First-principles data

SrPt₂O₆ in P-31m
functional: TM
energy of formation: -1.06 eV per atom

CrPd₂Ag in P4/mmm
functional: rVV10
elastic constant C12: 90.73 GPa
elastic constant C13: 115.5 GPa
elastic constant C33: 176.2 GPa
elastic constant C44: 84.07 GPa
largest spin moment on one atom: 3.384 μB
magnetocrystalline anisotropy (positive for an easy axis): 0.018 meV/atom

MnIrZn₄ in C2/m, uniaxial strain ∥ [100]: +1.5%
functional: SevenNet-0 (machine-learned potential)
volume: 13.8 Å³ per atom

Hf2NbSnS8 in P2/m
functional: optB88-vdW
remark: doubtful: it includes the strain energy of another functional's geometry
energy of formation: -1.31 eV per atom

C₆H₄BrNO in P2₁
functional: r2SCAN+D3(BJ)
remark: doubtful: two programs disagree under rVV10
lattice constant b: 3.828 Å
lab value: a = 6.436, b = 3.837, c = 12.878 Å (single crystal, 100 K, single-crystal diffraction, on the paper's own axes)

HMnOI in Pmc21, -3% biaxial strain in the (010) plane
functional: DFT-HSE06
calculated band gap: 2.22 eV

W₂MoSe₄Te₂ in P3m1
functional: PBEsol+DMFT
largest lasting moment of a d shell in the paramagnet: 0.000 μB
largest instantaneous moment of a d shell: 1.765 μB

ilmenite-type ZnSiO3 in R-3, +2% biaxial strain in the (10-10) plane
functional: DFT-PBEsol
hole mass (harmonic mean over directions): 1.525 m_e
energy relative to the unstrained cell: 5.999 meV/atom
mean in-plane stress, positive in tension: 3.368 GPa

Nb₃CrAl₂B₂ in P3m1, lattice fixed to that of Nb₃CrAl₂C₂
functional: DFT-HSE06
calculated band gap: 0.00 eV

Sc₂Zr₃N₄ in P-3m1
functional: DFT-r2SCAN
remark: doubtful
density of states within about 0.2 eV of the Fermi level: 0.347 states/eV per atom

TaSiC₂ in P3m1
functional: MS2
density of states within about 0.4 eV of the Fermi level: 0.322 states/eV per atom

MnFe5Tl4 in P4/mmm
functional: WC
density of states within about 0.2 eV of the Fermi level: 1.025 states/eV per atom
spin polarisation near the Fermi level: -43.64 %
largest spin moment on one atom: 2.351 μB

K2PdHg2Cl8 in C2/m, +1.5% biaxial strain in the (100) plane
functional: DFT-HSE06
longest distance from K to its first shell of neighbours: 4.160 Å
strain normal to the (100) plane: -0.378 %

Hf₃Zr₃CoSb₂ in P-62m
functional: DFT-HSE06
calculated band gap: 0.00 eV

Zn2HgS2Te in I-4m2
functional: Stillinger-Weber (force field)
volume: 24.5 Å³ per atom

CuCoC₄N₄Se₄ in I-4
functional: DFT (LDA)
remark: doubtful: it includes the strain energy of another functional's geometry
energy of formation: 0.39 eV per atom